First-principles data

Q: What does DFT (PBE) give for CsCl-type LaAg (+1% biaxial strain in the (001) plane)?
A: The calculated bandgap energy is 0.00 eV.
In experiments on unstrained LaAg (Pm-3m), the band gap is 0 eV (a metal, no gap).

Task: estimate the PBE+D3(BJ) result for Ga3P2Sb in Imm2, orthorhombic.
Answer: calculated bandgap energy 0.57 eV
As measured, Ga3P2Sb (alloy, F-43m) has a band gap of 1.7 eV (film, spectroscopic ellipsometry).